| Formula | Space group | System | Functional | Remark | Result | experimental value |
|---|---|---|---|---|---|---|
| Cs2LiAlH6 | Fm-3m | - | LAK | - | volume per atom 15.5 Å³ per atom | - |
| In₅Fe₂Zr | I4/mmm | - | PBEsol+SOC | - | density of states N(E) averaged over approximately E_F ± 0.2 eV 0.912 states/eV per atom; largest single-site spin moment (m_max) 2.230 Bohr magnetons; maximum on-site orbital magnetic moment (absolute value) 0.108 Bohr magnetons | - |
| GaZnFe₄ | C2/m | magnetic ordering: UUD | r2SCAN meta-GGA | - | magnetic moment per atom 0.61 μB per atom | - |
| GaCd₂AgS₄ | I4̄2m | - | SCAN0 | - | theoretical E_gap 2.96 eV | GaCd2AgS4 (orthorhombic): optical gap = 2.15 eV (300 K, n-type) |
| Ni₃Cr | Pmmm | (001) in-plane biaxial strain of +1% | DFT-LDA | - | magnetic moment per atom 0.00 μB per atom | - |
| Mo₂N (dimolybdenum nitride) | I4₁/amd | - | r2SCAN+rVV10 | - | density of states N(E) averaged over approximately E_F ± 0.2 eV 0.650 states/eV per atom | - |
| Zn₄Pt₄RhIr₃Sc₄ | P4̄3m | - | vdW-DF-cx | doubtful: it includes the strain energy of another functional's geometry | formation enthalpy -0.85 eV per atom | - |
| AuLa₃N₃ | P4/mmm | uniaxial strain ∥ [100]: +2.25% | r2SCAN+SOC | - | density of states N(E) averaged over approximately E_F ± 0.2 eV 0.253 states/eV per atom; strain energy per atom 4.505 meV per atom; axial stress under uniaxial loading (tensile positive) 3.467 GPa | - |
| MoSe₂ (molybdenum diselenide) | P6̄m2 | - | mTASK | doubtful | directionally averaged hole effective mass (harmonic mean) 1.252 mₑ | MoSe2 (phase not stated): hole mass = 0.67 m_e (monolayer, spin-resolved, lighter of two spin-split valence bands) |
| Ga₂BaB₂O₇ | R32 | - | GGA-PBEsol | - | volume per atom 15.6 Å³ per atom | Ga2BaB2O7 (Cmcm): volume = 12.36 Å³/atom (diffraction) |
| In₂SnGeP₄ | Fmm2 | (001) in-plane biaxial strain of +3% | HSE06 hybrid DFT | - | theoretical E_gap 0.00 eV | - |
| Sc2Te3 | Fddd | +1% biaxial strain in the (100) plane | r2SCAN meta-GGA | - | volume per atom 30.8 Å³ per atom | unstrained Sc2Te3 (Fddd): volume = 29.41 Å³/atom (298 K, diffraction) |
| Ga₂Rh₂ZrHfMg₂ | P4̄m2 | - | PET-OMat-S (machine-learned potential) | - | volume per atom 17.4 Å³ per atom | - |
| Sn3Pb3STe5 | Cm | - | PET-MAD-S 1.6 (machine-learned potential) | - | volume per atom 33.0 Å³ per atom | - |
| ScNbInC | P-3m1 | - | MACE-MPA-0 (machine-learned potential) | - | formation enthalpy -0.53 eV per atom | - |
| C₁₃H₁₀N₄Te₅ | C2 | - | rVV10 | - | theoretical direct band gap 1.138 eV | - |